Calculated properties

LiNiPO4 (space group Pnma) by HSEsol (remark: in its own antiferromagnetic order) → net magnetic moment 0.00 μB/atom
Fe2SiO4 (space group Pnma) by MS2 → net magnetic moment 0.00 μB/atom
CrSb2 (space group Pnnm) by DFT-r2SCAN (remark: in its own antiferromagnetic order) → net magnetic moment 0.00 μB/atom; vs lab value: CrSb2 (I4/mcm): saturation moment per atom 0.4 μB (saturation moment)
L12 FeNi3 (space group Pm-3m) by revPBE+D3 → net magnetic moment 1.20 μB/atom; vs lab value: saturation moment per atom 1.2 μB (Cu3Au type, ordered, approximate)
Ir2EuSi2 (space group I4/mmm) by DFT-PBEsol (remark: in its own antiferromagnetic order) → net magnetic moment 0.00 μB/atom
vanadium(III) oxychloride (space group Pmmn) by revTPSS (remark: it relaxed far from the starting structure; in its own antiferromagnetic order) → net magnetic moment 0.00 μB/atom
CsCl-type PdLu by AM05 → net magnetic moment 0.00 μB/atom
tantalum (space group Im-3m) by DFT-PBEsol → net magnetic moment 0.00 μB/atom